Calculated properties

Cu<sub>3</sub>AgLa<sub>2</sub>As<sub>4</sub> [P-4m2, tetragonal], neutral oxygen at an interstitial site, 30 atoms per supercell by SOGGA → N(E) within ~0.4 eV of E<sub>F</sub> 0.229 states/eV per atom
ZnAuPdMg [F-43m, cubic], (110) surface plane, 13.3 Å thin film by rMS-RPBEl → calculated bandgap 0.00 eV
VMo4 [C2/m], (001) surface, 10.7 Å film by r²SCAN → γ<sub>surf</sub> 3.35 J/m²
Sn<sub>4</sub>Ni<sub>2</sub>Co [R-3m, rhombohedral] by PET-OMat-S (machine-learned potential) → C<sub>44</sub> 60.59 GPa, Hill-averaged Poisson ratio 0.315
Al<sub>3</sub>Fe<sub>2</sub>Ru [P4/mmm, tetragonal], (110) surface plane, 4.1 Å thin film by PBEsol+SOC → work function Φ 4.68 eV
In<sub>2</sub>ScN<sub>3</sub> [Immm, orthorhombic], (010) surface plane, 4.6 Å thin film by r²SCAN → γ<sub>surf</sub> 1.00 J/m²
WSiC2 [R3m] by r²SCAN → formation enthalpy 0.16 eV per atom
Al<sub>5</sub>GaN<sub>3</sub>As<sub>3</sub> [P1, triclinic] by r²SCAN+D3(BJ) → N(E) within ~0.4 eV of E<sub>F</sub> 0.149 states/eV per atom
TlSe-type In<sub>0.5</sub>Ga<sub>0.5</sub>Se, tin substituting for gallium, substitution level 1/8 by TASK → N(E) within ~0.4 eV of E<sub>F</sub> 0.054 states/eV per atom
SnCuPt<sub>4</sub> [C2/m, monoclinic] by GGA-PBEsol → formation enthalpy -0.22 eV per atom
manganese aluminum (MnAl) [P4/mmm, tetragonal] by PBEsol+DMFT → largest long-lived d-shell local moment in the paramagnetic state 2.236 Bohr magnetons, largest equal-time local magnetic moment of any d shell 2.744 Bohr magnetons
VHf<sub>2</sub>S<sub>4</sub>Te<sub>2</sub> [C2/m, monoclinic] by rev-vdW-DF2 → formation enthalpy -1.14 eV per atom
Zr2Ti3NbN6 [Pm], neutral Zr vacancy (site 2 of 2), 24-atom cell, from the pure elements by PET-OMat-S (machine-learned potential) → defect formation energy 3.06 eV
Sn<sub>3</sub>PbTeSe<sub>3</sub> [Amm2, orthorhombic] by HSE (remark: doubtful: it includes the strain energy of another functional's geometry) → energy of mixing ΔE<sub>mix</sub> (reference states: PbSn<sub>3</sub>Te<sub>4</sub> and PbSn<sub>3</sub>Se<sub>4</sub>, both in space group Cmmm) 9.754 meV atom⁻¹
Mn2Fe4Co [R3m], (11-20) surface, 3.6 Å film by r²SCAN → largest local magnetic moment (spin contribution) 4.111 Bohr magnetons
TlPS3 [Immm], (110) surface, 5.1 Å film by HISS → E<sub>vac</sub> − E<sub>CBM</sub> 3.20 eV
CuGePS [R3m, rhombohedral], (11-20) surface plane, 9.3 Å thin film by HSE → calculated bandgap 0.92 eV
Mn<sub>3</sub>Cr<sub>2</sub>V [P4/mmm, tetragonal], neutral manganese vacancy (next to 4 Cr and 4 V), 24-atom cell, μ<sub>i</sub> = μ<sub>i</sub>(pure element) by SCAN (remark: doubtful: it includes the strain energy of another functional's geometry) → defect formation energy 2.04 eV
Sc8SnSb5 [I-4], As substituting for Sb (site 1 of 2), 1 in 10 by r²SCAN+SOC (remark: doubtful: it includes the strain energy of another functional's geometry) → substitutional energy -0.61 eV
Al<sub>2</sub>MnGe [Cmcm, orthorhombic], (001) surface plane, 11.8 Å thin film by GGA-PBEsol → γ<sub>surf</sub> 1.65 J/m²
Au5AgSb [P4/mmm], As substituting for Sb, 1 in 4 by MS-B86bl → N(E) within ~0.4 eV of E<sub>F</sub> 0.372 states/eV per atom
Co<sub>2</sub>MgB<sub>2</sub> [I4/mmm, tetragonal], lithium substituting for magnesium, substitution level 1/5 by r²SCAN → N(E) within ~0.4 eV of E<sub>F</sub> 0.416 states/eV per atom
InTlNa<sub>2</sub>S<sub>4</sub> [P2/m, monoclinic], mercury substituting for thallium, substitution level 1/4 by PET-OMat-S (machine-learned potential) → substitutional energy 0.96 eV
PtLaGe<sub>2</sub> [Cmcm, orthorhombic] by r²SCAN → length of lattice vector a 4.422 angstrom, lattice constant b 17.29 angstrom, lattice parameter c 4.432 angstrom, density ρ 9.394 g/cm^3, average nearest-neighbor distance 2.693 angstrom, shortest interatomic contact 2.473 angstrom; vs measured: a = 4.377, b = 17.186, c = 4.394 Å (X-ray diffraction, on the paper's own axes)